At the revTPSS level, the (001) surface of argutite (germanium oxide) (5.8 Å thick film) shows an electron affinity of 5.77 eV.
According to DFT (PBE), NiFe in P4/nmm has a calculated energy band gap of 0.00 eV.
At the DFT-LDA level, the (11-20) surface of Mg2NiZnSn2 in R3m (4.4 Å thick film) shows a vacuum work function of 3.85 eV.
At the optB88-vdW level, a (101) thin film of BaCu2As2 (film thickness ~8 Å, plane indexed on the ordered lattice, Sb replacing the outermost As atoms) shows a N(E) within ~0.2 eV of E_F of 0.478 states/eV per atom.
According to r2SCAN meta-GGA, K2TaNbO6 in Fm-3m (remark: doubtful: it includes the strain energy of another functional's geometry) has an energy relative to the composition-weighted average of KNbO3 and KTaO3 in their Pm-3m forms of 0.426 meV atom⁻¹.
At the DFT (PBE) level, stishovite (silicon dioxide) shows an atomic volume of 8.0 Å³/atom. Experiment gives SiO2 (P42/mnm) a volume of 7.79 Å³/atom (diffraction).
According to PET-OMAD-S (machine-learned potential), the point defect P_Al^{0} in Al2NP in R-3m (28-atom supercell, referenced to the pure elements) has a defect formation enthalpy ΔH_f of 0.65 eV.
According to r2SCAN meta-GGA, the point defect Hf_Zr^{0} (8-fold site) in HfZr2TiO8 in I-4 (24-atom simulation cell) has an average outward breathing displacement of the defect's nearest neighbours of -0.017 Å and a largest displacement magnitude among host-lattice atoms of 0.024 Å.